K4I2O9 (P63/mmc): calculated and measured properties

Volume: expt.: 17.10 Å³/atom (diffraction) | calculated: DFT-r2SCAN 17.13 Å³/atom